At the MACE-MPA-0 (machine-learned potential) level, tetragonal PtRu (space group P4/mmm) (remark: without LO-TO splitting) shows an ω_max(Γ) of 158 1/cm. At the DFT (PBEsol) level, NaLiHfMoO6 (space group R3) (remark: without LO-TO splitting) shows an ω_max(Γ) of 888 1/cm. According to DFT (r2SCAN), cooperite (PtS) (remark: without LO-TO splitting) has an ω_max(Γ) of 474 1/cm. At the MACE-MPA-0 (machine-learned potential) level, orthorhombic NiNbGe2Si2 (space group F222) (remark: without LO-TO splitting) shows an ω_max(Γ) of 288 1/cm. According to DFT (PBEsol), tetragonal chalcocite (Cu2S) (-1% uniaxial deformation along [110]) (remark: without LO-TO splitting) has an ω_max(Γ) of 342 1/cm. At the PET-OMAD-S+D3(BJ) (machine-learned potential) level, hawleyite (CdS) (remark: without LO-TO splitting) shows an ω_max(Γ) of 245 1/cm. Experiment gives CdS (F-43m) a highest zone-centre phonon of 246 cm⁻¹ (film, 4.1 nm, 100 K, in situ resonant Raman). At the GFN1-xTB (tight binding) level, cubic NiSi2 (space group Fm-3m) (remark: without LO-TO splitting) shows an ω_max(Γ) of 185 1/cm. According to MACE-MPA-0 (machine-learned potential), monoclinic Al8Cu3Co (space group C2) (remark: without LO-TO splitting) has an ω_max(Γ) of 333 1/cm. At the PET-OMat-S (machine-learned potential) level, monoclinic Hg5CdTe6 (space group C2) (remark: without LO-TO splitting) shows an ω_max(Γ) of 172 1/cm. According to DFT (PBEsol), cubic RuCo (space group Pm-3m) (in the CoFe lattice) (remark: without LO-TO splitting) has an ω_max(Γ) of 271 1/cm. At the DFT-LDA level, trigonal Mg3S2Se (space group P-3m1) (+2% biaxial strain parallel to (11-20)) (remark: without LO-TO splitting) shows an ω_max(Γ) of 363 1/cm. At the MEAM (force field) level, trigonal Co2Mn (space group P-3m1) (at 7.5 GPa) (remark: without LO-TO splitting) shows an ω_max(Γ) of 258 1/cm. According to PET-OMat-S (machine-learned potential), In2GaAlSb4 (space group Cm) (remark: without LO-TO splitting) has an ω_max(Γ) of 283 1/cm. According to PBE+D3(BJ), Pd3P2S8 (space group P-3m1) (+3% uniaxial strain along [1-100]) (remark: without LO-TO splitting) has an ω_max(Γ) of 699 1/cm. Experimentally, unstrained Pd3P2S8 (P-3m1) has a highest zone-centre phonon of 720 cm⁻¹ (Raman). At the DFT (PBEsol) level, RbTl2Bi (space group Fm-3m) (remark: without LO-TO splitting) shows an ω_max(Γ) of 101 1/cm. According to MACE-MPA-0 (machine-learned potential), rhombohedral Cr2YLaO6 (space group R3) (remark: without LO-TO splitting) has an ω_max(Γ) of 687 1/cm. According to DFT (PBEsol), trigonal WAlCP (space group P3m1) (remark: without LO-TO splitting) has an ω_max(Γ) of 640 1/cm. According to PET-OMAD-S (machine-learned potential), zinc-blende AlP (space group F-43m) (remark: without LO-TO splitting) has an ω_max(Γ) of 432 1/cm. Measurements on it find a zone-centre TO phonon of 54.6 meV, or 440 cm⁻¹ (300 K). At the PET-OMat-S (machine-learned potential) level, tetragonal NbMoCN (space group P4/mmm) (remark: without LO-TO splitting) shows an ω_max(Γ) of 499 1/cm. At the DFT (PBEsol) level, alpha-WSi2 (-3% uniaxial deformation along [100]) (remark: without LO-TO splitting) shows an ω_max(Γ) of 444 1/cm. Experiment gives WSi2 (I4/mmm) a highest zone-centre phonon of 450 cm⁻¹ (film, Raman scattering). According to MACE-MPA-0 (machine-learned potential), rhombohedral Ta2Li16P8O (space group R-3) (remark: without LO-TO splitting) has an ω_max(Γ) of 430 1/cm. At the MACE-MPA-0 (machine-learned potential) level, monoclinic ordered Hf0.25Zr0.75O2 (space group P2) (remark: without LO-TO splitting) shows an ω_max(Γ) of 715 1/cm. At the DFT-LDA level, hexagonal MoSeTe (space group P-6m2) (-3% biaxial strain parallel to (0001)) (remark: without LO-TO splitting) shows an ω_max(Γ) of 347 1/cm. At the DFT (PBEsol) level, tetragonal TiSrO3 (space group P4mm) (in the BaTiO3 lattice) (remark: without LO-TO splitting) shows an ω_max(Γ) of 559 1/cm. When unstrained TiSrO3 (cubic perovskite, Pm-3m) is measured, the highest zone-centre phonon is 546 cm⁻¹ (earlier experimental reports).